Computed values

[PBE+D3(BJ)] K2AgBi (Cmcm): V/N = 33.7 Å^3/atom; vs experiment: K2AgBi (C2221): volume = 35.01 Å³/atom (diffraction)
[PBE] TiVSi4 (Amm2): V/N = 13.7 Å^3/atom
[SevenNet-l3i5 (machine-learned potential)] Ni₃PdPt₂Si₃ (Amm2): V/N = 13.4 Å^3/atom
[MACE-MPA-0 (machine-learned potential)] Bi₂O₂Se (I4/mmm): V/N = 19.1 Å^3/atom; vs experiment: volume = 18.49 Å³/atom (diffraction)
[PBE] Li₂TaNbO₆ (R3): V/N = 10.9 Å^3/atom
[PET-MAD-S 1.6 (machine-learned potential)] Au₃Cu (Pm-3m): V/N = 16.3 Å^3/atom; vs experiment: volume = 15.58 Å³/atom (diffraction)
[PBE] FeNiB2 (P21/m): V/N = 7.9 Å^3/atom
[PET-MAD-S 1.6 (machine-learned potential)] Ir₂PdCuB₂ (Cc): V/N = 12.0 Å^3/atom